Computed values

According to r²SCAN, Zr3Mo2Co2Si2 (zirconium molybdenum cobalt silicide) (P2_1/m) has an average volume per atom of 15.7 A^3/atom.
At the r²SCAN level, a (001) slab of Ta2CN (I4_1/amd) shows a surface energy per unit area of 1.52 J/m^2.
At the r²SCAN level, Co4Ni3B3 (cobalt nickel boride) (P6_3mc) shows a heat of formation of -0.15 eV atom⁻¹.
According to HSE06, La2MoO6 (lanthanum molybdenum oxide) (Ccce) has a calculated direct gap E_g^dir of 4.12 eV and a calculated E_gap with SO coupling of 3.99 eV. When La2MoO6 (I-42m) is measured, the band gap is 3.65 eV (powder, absorption edge from reflection spectrum).
At the r²SCAN level, Mn6Si2B (P-62m) shows a stabilisation energy of spiral magnetic order with respect to the lowest-energy collinear order of 20.9 meV per magnetic atom.
According to r2SCAN+U+rVV10, CrRuF8 (chromium ruthenium fluoride) (P-1) has a density ρ of 4.22 g cm⁻³, a signed distance to the hull of all other phases (positive above) of 107 meV per atom and a density of states at the Fermi level of 0.45 per eV per atom.
According to r2SCAN+rVV10, Fe2SBr2 (Pc) has a heat of formation of -0.51 eV atom⁻¹.
At the PBEsol level, PbRhO3 (lead rhodium oxide) (Pnma) shows a net magnetization of 0.00 μB per atom.
At the r²SCAN level, AgNOF4 (P2_1/m) shows a density ρ of 3.63 g cm⁻³, a signed distance to the hull of all other phases (positive above) of 25 meV per atom and an E_coh of 2.88 eV atom⁻¹.
At the HSE06 level, BaYNiO4 (barium yttrium nickel oxide) (Pnma) shows a calculated direct gap E_g^dir of 2.34 eV and a density ρ of 6.30 g cm⁻³.
According to r2SCAN+U, Sm2CuO4 (samarium copper oxide) (Cmce) has a density ρ of 7.70 g cm⁻³.
At the r2SCAN+U level, CuFeInO4 (copper iron indium oxide) (Cm) shows a shear modulus G of 52 GPa and a Young's modulus (Y) of 142 GPa.
At the r²SCAN level, Fe4GeSi (P3m1) shows a heat of formation of -0.06 eV atom⁻¹.
At the r²SCAN level, LaVAl2 (R-3m) shows a largest local moment of 2.53 μ_B, a magnetization of 0.00 T, an absolute value of the spin polarization at E_F of 0.00 % and an energy advantage of parallel spin alignment over the best alternative arrangement of -282 meV per magnetic atom.
According to r2SCAN+U+rVV10, CuCoVO4 (copper cobalt vanadium oxide) (R3) has a bulk modulus B of 89 GPa.
At the r2SCAN+U level, Ca3Ti2O6 (calcium titanium oxide) (C2/m) shows a calculated direct gap E_g^dir of 1.65 eV.
At the r²SCAN level, VPdAs (vanadium palladium arsenide) (P-62m) shows a shear modulus G of 50 GPa and a Young's modulus (Y) of 134 GPa.
At the HSE06 level, AlRuO4 (aluminum ruthenium oxide) (P2_1/c) shows a calculated bandgap of 1.76 eV.
At the r²SCAN level, BaNi3Se4 (barium nickel selenide) (P2) shows a heat of formation of -0.74 eV atom⁻¹.
According to G0W0@r2SCAN, Zr4Sc2O8Se2S (P-3m1) has a calculated E_g,dir − E_g (G0W0, no excitonic effects) of 0.21 eV.
According to r²SCAN, a (103) slab of Tc-Al compound Tc2Al (I4/mmm) has a surface energy per unit area of 2.81 J/m^2.
At the r²SCAN level, the Ba-Hf-Al compound BaHfAl (Pmmn) shows a density ρ of 5.68 g cm⁻³, a signed distance to the hull of all other phases (positive above) of 56 meV per atom, an E_coh of 4.26 eV atom⁻¹ and a density of states at the Fermi level of 0.71 per eV per atom.
At the r2SCAN+U level, MnFeF5 (manganese iron fluoride) (P2_1/c) shows a heat of formation of -2.75 eV atom⁻¹.
At the r2SCAN+U+rVV10 level, Ni2Mo3Cl14 (C2/m) shows a net magnetization of 0.00 μB per atom.